Simulation summary

Formula	Symmetry	Case	Functional	Remark	Result	measured
Te	P212121	(010) surface, 17.0 Å film	DFT (PBEsol)	-	ionization energy 4.61 eV	Te (P3121): ionisation energy = 4.9 eV (photoemission threshold)
ZrAgAl	P-6m2	(11-20) surface, 4.5 Å film	DFT-LDA	-	DOS near E_F (about ±0.2 eV) 1.389 states/eV per atom	-
(100) monoclinic Ni5Nb3Sb5 surface	C2	9.2 Å thick film	DFT-LDA	doubtful: the k-mesh, or the interpolation on it, may be too coarse	vacuum work function 4.46 eV	-
orthorhombic PtNi2Rh21	Immm	-	r2SCAN meta-GGA	-	computed E_g 0.00 eV	-
(100) tetragonal GaAg2BO4 surface	I-4	4.8 Å thick film	r²SCAN+rVV10	-	electron affinity 3.81 eV	-
cubic ThCs2I6	Fm-3m	-	DSH	-	computed E_g 5.12 eV	-
hexagonal Ga2Ti6P	P-62m	indium substituting for gallium (In_Ga), site fraction 1/6	DFT (PBEsol)	-	DOS near E_F (about ±0.4 eV) 0.987 states/eV per atom	-
(110) orthorhombic Y2CaSe4 surface	Imma	8.7 Å thick film	DFT-LDA	-	ionization energy 5.42 eV	-
hexagonal Sn2CuCo	P-6m2	-	DFT (PBEsol)	-	a-axis length 4.002 Å; unit-cell parameter c 9.967 Å; theoretical density 8.645 g/cm3; mean nearest-neighbour (NN) spacing 2.531 Å; minimum atomic pair distance r_min 2.424 Å	-
Sr4GaBi	C2/c	(001) surface, 12.3 Å film	HSE06 hybrid DFT	-	computed E_g 0.18 eV	-
tetragonal Al2RuNiMn2Ti2	P-4m2	-	DFT (PBEsol)	-	cell volume per atom 12.8 Å3/atom	-
(110) tetragonal AlIn2Zr3 surface	P4/mmm	6.5 Å thick film	r²SCAN+SOC	doubtful: it includes the strain energy of another functional's geometry	surface energy σ 1.44 J/m2	-
monoclinic InTe (indium(II) telluride)	C2/m	neutral tellurium antisite on the indium site (Te_In) (site 3 of 3), 36-atom supercell	r²SCAN+D3(BJ)	-	average outward relaxation of the first-neighbor shell around the defect 0.228 Å; maximum host-atom displacement Δr_max 0.407 Å	-
lacroixite (AlNaPO4F)	-	neutral interstitial oxygen (O_i), 48-atom supercell, referenced to the pure elements	r²SCAN+rVV10	-	formation enthalpy 2.45 eV	-
tetragonal ZrS (zirconium monosulfide)	P4/nmm	tungsten substituting for zirconium (W_Zr), 25% W doping	r2SCAN meta-GGA	doubtful: the average over energy may be far from the value at the Fermi level itself, and can even change the other way	DOS near E_F (about ±0.4 eV) 0.580 states/eV per atom	-
monoclinic Zn4Ag	C2/m	-	r2SCAN meta-GGA	-	a-axis length 9.074 Å; b lattice parameter 2.815 Å; unit-cell parameter c 6.622 Å; theoretical density 8.315 g/cm3; mean nearest-neighbour (NN) spacing 2.682 Å; β (conventional cell) 119.3 °	-
monoclinic ordered BeHg0.5Zn1.5Te3	Cm	bismuth substituting for tellurium (Bi_Te) (site 6 of 6), site fraction 1/18	r2SCAN meta-GGA	-	a-axis length 15.98 Å; b lattice parameter 4.242 Å; unit-cell parameter c 10.15 Å; ⟨d⟩ from the doped site to its 4 NNs 2.612 Å; ΔV_atom/V_atom 0.181 %	-
cubic Pd7Ir	Fm-3m	neutral palladium vacancy (V_Pd) (next to 2 Ir and 10 Pd), 32-atom supercell	r2SCAN meta-GGA	-	average outward relaxation of the first-neighbor shell around the defect -0.048 Å; maximum host-atom displacement Δr_max 0.077 Å	-
orthorhombic In3AlCu2Ag	Amm2	-	r2SCAN meta-GGA	-	cell volume per atom 18.6 Å3/atom	-
GaTi4C3 MAX phase	-	niobium substituting for titanium (Nb_Ti) (3-fold site), 12.5% Nb doping	DFT-LDA	-	DOS near E_F (about ±0.4 eV) 0.280 states/eV per atom	-
rhombohedral La3P2	R-3m	-	HSE06 hybrid DFT	-	DOS near E_F (about ±0.4 eV) 0.689 states/eV per atom	-
beta-mercury(II) sulfide	-	lead substituting for mercury (Pb_Hg), 3.7% Pb doping	M06-2X	doubtful	computed widest DOS gap near the Fermi level E_F 2.447 eV; computed electronic gap between occupied and empty levels 2.447 eV; total spin moment per cell 0.017 Bohr magnetons	HgS (F-43m): optical gap = 0.54 eV (film, absorption edge from transmission and reflection)
orthorhombic ZrLa2O5	Cmcm	neutral oxygen vacancy (V_O) (next to 3 La and 1 Zr), 32-atom supercell	HSEsol	-	computed widest DOS gap near the Fermi level E_F 3.658 eV; computed electronic gap between occupied and empty levels 1.411 eV	-
zinc-blende ZnSe	-	zirconium substituting for zinc (Zr_Zn), site fraction 1/16	DFT (PBEsol)	-	total spin moment per cell 1.926 Bohr magnetons; maximum atom-resolved spin moment 0.956 Bohr magnetons	-